{"formula": "ZrPtGe", "sg": "F-43m", "xc": "PBEsol", "bulk modulus B_0 [GPa]": 160}
{"formula": "zinc-blende AlP", "sg": "F4̄3m", "case": "+1.2% biaxial strain in the (001) plane", "xc": "PBEsol", "G_VRH [GPa]": 45.85, "VRH Young's modulus [GPa]": 116.1, "total energy per atom referenced to zero strain [meV/atom]": 2.246, "average in-plane normal stress (+ tensile, − compressive) [GPa]": 1.459, "Hill-averaged Poisson ratio": 0.266}
{"formula": "hcp Re", "case": "+1.5% biaxial strain in the (10-10) plane", "xc": "r²SCAN", "remark": "without LO-TO splitting", "highest phonon wavenumber at q = 0 (without LO–TO splitting) [1/cm]": 116}
{"formula": "NaInO₂", "sg": "P6₃/mmc", "xc": "r²SCAN", "V/N [Å3/atom]": 15.3}
{"formula": "CaPd2As2", "sg": "I4/mmm", "case": "on the lattice of SrPd2As2", "xc": "TPSS", "calculated band-gap energy [eV]": 0.00, "lab value": "unstrained CaPd2As2 (I4/mmm): band gap = 0 eV (a metal, no gap)"}
{"formula": "IrCu", "sg": "P4/mmm", "xc": "PBEsol", "V/N [Å3/atom]": 12.9}
{"formula": "rock-salt ScAs", "sg": "Fm-3m", "case": "at 8 GPa", "xc": "r²SCAN", "D(E) averaged from about 0.2 eV below to about 0.2 eV above E_F [states/eV per atom]": 0.112, "orientationally averaged unscreened plasma frequency [eV]": 3.021, "product of resistivity and electron mean free path, averaged over directions [10⁻¹⁶ Ω m²]": 42.42}
{"formula": "RuCuAl", "sg": "F-43m", "xc": "PET-OMAD-S (machine-learned potential)", "V/N [Å3/atom]": 14.7}
{"formula": "Ti₃BPb", "sg": "Pm3̄m", "xc": "PBEsol", "Hill-averaged Poisson ratio": 0.242, "isotropic aggregate V_P [km/s]": 5.679, "isotropic aggregate V_S [km/s]": 3.312, "θ_D from elastic constants [K]": 434.6}
{"formula": "fluorite-type SrCl₂", "sg": "Fm3̄m", "case": "+3% biaxial strain in the (001) plane, other dimensions held", "xc": "LDA", "softest optical mode frequency at q = 0 (negative if unstable) [1/cm]": 138.5}
{"formula": "Ti2AlC MAX phase", "sg": "P63/mmc", "case": "-0.75% biaxial strain in the (0001) plane", "xc": "PBEsol", "calculated band-gap energy [eV]": 0.00, "lab value": "unstrained Ti2AlC (MAX phase, P63/mmc): band gap = 0 eV (a metal, no gap)"}
{"formula": "β-Li₃Sb", "case": "+0.8% biaxial strain in the (001) plane", "xc": "CHGNet 0.3.0 (machine-learned potential)", "total energy per atom referenced to zero strain [meV/atom]": -0.328, "average in-plane normal stress (+ tensile, − compressive) [GPa]": -0.303}
{"formula": "Lu₂VPO₈", "sg": "I4̄m2", "xc": "PBEsol", "V/N [Å3/atom]": 12.1}
{"formula": "zinc-blende BeSe", "sg": "F-43m", "xc": "r²SCAN", "remark": "without LO-TO splitting", "highest phonon wavenumber at q = 0 (without LO–TO splitting) [1/cm]": 493, "lab value": "BeSe (F-43m): highest zone-centre phonon = 501 cm⁻¹ (film, Raman scattering)"}
{"formula": "Li₃As", "sg": "P6₃/mmc", "xc": "PBE", "effective mass of electrons [mₑ]": 0.29}
{"formula": "ordered CdS₀.₅Se₀.₅", "sg": "P3m1", "xc": "PBEsol", "heat of formation [eV per atom]": -0.58}
{"formula": "SnSi3", "sg": "Fmm2", "case": "-0.5% biaxial strain in the (001) plane", "xc": "GFN1-xTB (tight binding)", "V/N [Å3/atom]": 25.3}
{"formula": "trigonal YOF", "case": "at 2.5 GPa", "xc": "PBEsol", "softest optical mode frequency at q = 0 (negative if unstable) [1/cm]": 139.0}
{"formula": "MgSb₂", "sg": "I4/mcm", "xc": "MACE-MPA-0 (machine-learned potential)", "V/N [Å3/atom]": 25.3}
{"formula": "Zn2STe", "sg": "P-4m2", "xc": "PBEsol", "effective mass of electrons [mₑ]": 0.12}
{"formula": "half-Heusler LiZnAs", "sg": "F4̄3m", "xc": "PBEsol", "heat of formation [eV per atom]": -0.50}
{"formula": "wurtzite AlN", "case": "+2% biaxial strain in the (0001) plane", "xc": "r²SCAN", "harmonic average of the effective mass of holes over crystal directions [mₑ]": 0.668, "total energy per atom referenced to zero strain [meV/atom]": 11.90, "average in-plane normal stress (+ tensile, − compressive) [GPa]": 9.092}
{"formula": "rock-salt SrS", "xc": "LDA", "V/N [Å3/atom]": 25.8, "lab value": "volume = 27.26 Å³/atom (diffraction)"}
{"formula": "GaBAs₂", "sg": "P4̄m2", "case": "+2.4% biaxial strain in the (001) plane", "xc": "LDA (VWN)", "calculated lowest direct bandgap [eV]": 0.618}